Calculated properties

Th2Ge (thorium germanide) [I4/mcm, #140]; linear response in r2SCAN; λep (r2SCAN) 0.29
C15 CaRh2; linear response in r2SCAN; λep (r2SCAN) 1.76 [experiment: electron–phonon coupling constant = 0.63 (polycrystal, by McMillan's formula, McMillan equation)]
SrPt3P (strontium platinum phosphide) [P4mm, #99]; linear response in r2SCAN; λep (r2SCAN) 1.19
Sc3Zr2S4 [P-3m1]; linear response in r2SCAN; λep (r2SCAN) 0.67
Ti2InN (titanium indium nitride) [R-3m, #166]; linear response in r2SCAN; λep (r2SCAN) 0.61
LuAu2 intermetallic [I4/mmm, #139]; linear response in r2SCAN; λep (r2SCAN) 0.18
KPtTl intermetallic [Pnma, #62]; linear response in r2SCAN; λep (r2SCAN) 0.22
LaPtPb intermetallic [P-62m, #189]; linear response in r2SCAN; λep (r2SCAN) 0.34
ZrBeB (zirconium beryllium boride) [P63/mmc, #194]; linear response in r2SCAN; λep (r2SCAN) 0.44
SrNiSb [P-6m2]; linear response in r2SCAN; λep (r2SCAN) 0.30
Th4C3N [Pm-3m, #221]; linear response in r2SCAN; λep (r2SCAN) 0.69
ScZrMo2C4 (scandium zirconium molybdenum carbide) [P-3m1, #164]; linear response in r2SCAN; λep (r2SCAN) 0.82
CaPdGeSi2 [I4mm, #107]; linear response in r2SCAN; λep (r2SCAN) 0.70
Sr2Rh3Pd [R-3m]; linear response in r2SCAN; λep (r2SCAN) 0.52
Ba2Sr2Sn3Si [Imm2]; linear response in r2SCAN; λep (r2SCAN) 0.20
SrRhH3 (strontium rhodium hydride) [Pm-3m, #221]; linear response in r2SCAN; λep (r2SCAN) 0.22